Compound  Symmetry  Case  Theory  Result  experimental value
orthorhombic YScInN3  Pmmm, orthorhombic  -  PBE  unit cell dimension a 3.347 Å; cell parameter along the b axis 4.738 Å; lattice constant c 9.945 Å  -
orthorhombic WMo3S8  Pmm2, orthorhombic  -  r2SCAN+D3(BJ)  unit cell dimension a 3.169 Å; cell parameter along the b axis 12.34 Å; lattice constant c 5.491 Å  -
SrAuBi  P63/mmc  -  PBE  unit cell dimension a 4.898 Å; lattice constant c 8.888 Å; theoretical density 8.878 g cm⁻³; mean nearest-neighbour (NN) spacing 3.084 Å; shortest interatomic contact 2.828 Å  a = 4.795, c = 8.677 Å (diffraction)
trigonal NbSiC2  P3m1, trigonal  Ga_{Si} defect (site 2 of 4), Ga doping level: 8.33%  PBEsol  unit cell dimension a 3.220 Å; lattice constant c 21.71 Å; ⟨d⟩ from the doped site to its 4 NNs 2.062 Å; relative change in volume per atom 0.795 %  -
Al2TeSe  -  nanosheet  PBEsol  unit cell dimension a 3.893 Å; mean nearest-neighbour (NN) spacing 2.550 Å; separation of the outermost nuclei along the surface normal 5.032 Å; average distance from Al to its 4 nearest neighbors 2.566 Å  -
GeO  -  sheet  PBEsol  unit cell dimension a 2.950 Å; cell parameter along the b axis 4.426 Å; mean nearest-neighbour (NN) spacing 1.947 Å; separation of the outermost nuclei along the surface normal 2.281 Å; average distance from Ge to its 3 nearest neighbors 1.949 Å  -
SiO2  Pna21  -  PBEsol  unit cell dimension a 5.091 Å; cell parameter along the b axis 7.037 Å; lattice constant c 5.038 Å; theoretical density 2.211 g cm⁻³; mean nearest-neighbour (NN) spacing 1.620 Å; shortest interatomic contact 1.620 Å  SiO2 (phase not stated): density 2.65 g/cm³ (crystalline)
hexagonal Li2CSe3  P6_3/mcm, hexagonal  -  r2SCAN  unit cell dimension a 6.151 Å; lattice constant c 6.903 Å  -
trigonal Ga4Se3S  P3m1, trigonal  +2% biaxial strain in the (0001) plane  PBE+D3(BJ)  unit cell dimension a 3.813 Å; lattice constant c 15.53 Å  -
trigonal Hf2CN  P-3m1, trigonal  Ti_{Hf} defect, 1/18 substitution  r2SCAN  unit cell dimension a 3.176 Å; lattice constant c 5.487 Å; ⟨d⟩ from the doped site to its 6 NNs 2.260 Å; relative change in volume per atom -0.876 %  -
GeSiO4  Cmmm  -  PBEsol  unit cell dimension a 6.086 Å; cell parameter along the b axis 6.142 Å; lattice constant c 2.795 Å  -
trigonal Sb2STe2  P3m1, trigonal  -  PBE+D3(BJ)  unit cell dimension a 4.138 Å; lattice constant c 28.77 Å  -